Computed values

rhombohedral BiFeO3 (R3c), -1% biaxial strain in the (0001) plane / LAK / largest local spin magnetic moment μ_spin 4.017 μ_B [measured: unstrained BiFeO3 (rhombohedrally distorted perovskite, R3c): ordered moment = 4.11 μB (single crystal, for Fe)]
In2Ga2SSe3 (Pm) / r2SCAN+D4 / average electron effective mass 0.18 m_0
InAgCuTlCl6 (R3) / DFT (PBEsol) / static dielectric constant 10.0
VTa2HfC3 (R3m) / DFT (r2SCAN) (remark: doubtful) / bulk resistivity at room temperature 163.4 μΩ-cm
Al3As2Sb (P3m1) / PBEsol+D3 / single-crystal elastic constant C13 35.96 GPa / single-crystal elastic constant C33 130.9 GPa / single-crystal elastic constant C44 31.03 GPa / Poisson's ratio (Voigt–Reuss–Hill average) 0.274 / Vickers hardness HV from an empirical formula 5.319 GPa / longitudinal wave velocity of the polycrystalline aggregate 5.383 km s⁻¹
ZnSn2PbTe4 (C2/m) / r2SCAN+SOC (remark: doubtful: it includes the strain energy of another functional's geometry) / E_form -0.25 eV/atom
Al2SnS (I-42d) / DFT (r2SCAN) / volume per atom 24.8 Å³/atom
bcc SF6 (Im-3m) / HISS / calculated direct band gap 10.76 eV
CuInSe2 (P-4m2), +3% biaxial strain in the (001) plane / PET-OMAD-S+D3(BJ) (machine-learned potential) / strain-induced change in total energy 6.910 meV/atom / avg. in-plane stress (+ = tension) 1.582 GPa
Al3PdTaTi (Amm2) / DFT (LDA) / E_form -0.48 eV/atom
GaTiSb (P4/nmm) / hybrid DFT (HSE06) / density of states within about 0.4 eV of the Fermi energy 0.629 states/eV per atom
Pb3Ba4O10 (I4/mmm) / DFT (PBEsol) / frequency of the lowest Γ-point optical mode (negative values denote imaginary frequencies) 27.70 cm⁻¹
RbCsTe (F-43m) / hybrid DFT (HSE06) / calculated direct band gap 2.909 eV
CuV3N (Pm-3m), lattice parameters set to Co3CuN values / DFT (LDA) / density of states within about 0.2 eV of the Fermi energy 0.889 states/eV per atom
Mg3CdTe4 (P-43m) / r2SCAN+D3(BJ) / calculated direct band gap 2.409 eV [measured: Mg3CdTe4 (alloy, F-43m): band gap = 2.8 eV (film)]
h-BN, +1.2% equibiaxial strain in (0001) / hybrid DFT (HSE06) / calculated energy band gap 5.44 eV [measured: unstrained BN (hexagonal, P63/mmc): band gap = 6.0 eV]